Calculated properties

## AuCuSb (P4/nmm)
MACE-MPA-0 (machine-learned potential) results
remark: doubtful: it relaxed to a cell whose proportions differ from the given one's by over 8%
atomic volume: 19.1 Å³ per atom

## Co2NiPtSi4 (Pm), -1% equibiaxial strain in (001)
MACE-MPA-0 (machine-learned potential) results
atomic volume: 12.6 Å³ per atom

## cubic calcium titanium trioxide
DFT-r2SCAN results
atomic volume: 11.5 Å³ per atom
measured: CaTiO3 (Pnma): volume = 11.18 Å³/atom (298 K, diffraction)

## HfO8TiV2 (Pm), -1% equibiaxial strain in (001)
PET-OMat-S (machine-learned potential) results
atomic volume: 17.6 Å³ per atom

## diantimony trisulfide (Sb2S3) (C2/m)
SevenNet-0+D3(BJ) (machine-learned potential) results
atomic volume: 23.1 Å³ per atom
measured: Sb2S3 (Pnma): volume = 24.41 Å³/atom (diffraction)

## HfO8TiW2 (Cmm2), +0.75% equibiaxial strain in (001)
DFT-PBE results
atomic volume: 11.7 Å³ per atom

## CNb2Si (R-3m), at a pressure of 15 GPa
DFT-PBE results
atomic volume: 13.3 Å³ per atom

## CoFeNiPd (Pmmm), -1% axial strain in the [100] direction
DFT-PBEsol results
atomic volume: 11.7 Å³ per atom

## MoS2Se2W (P3m1), +0.75% equibiaxial strain in (0001)
PET-MAD-S 1.6+D3(BJ) (machine-learned potential) results
atomic volume: 19.5 Å³ per atom

## Na2NbO6Ta (C2)
SevenNet-l3i5 (machine-learned potential) results
atomic volume: 14.1 Å³ per atom

## W2MoGeSi5 (Cm), -3% uniaxial strain along [010]
DFT-PBE results
atomic volume: 13.7 Å³ per atom

## Cs2Ge2Br3I3 (Cm), -1.2% biaxial strain in the (001) plane
PET-OMat-S (machine-learned potential) results
atomic volume: 42.2 Å³ per atom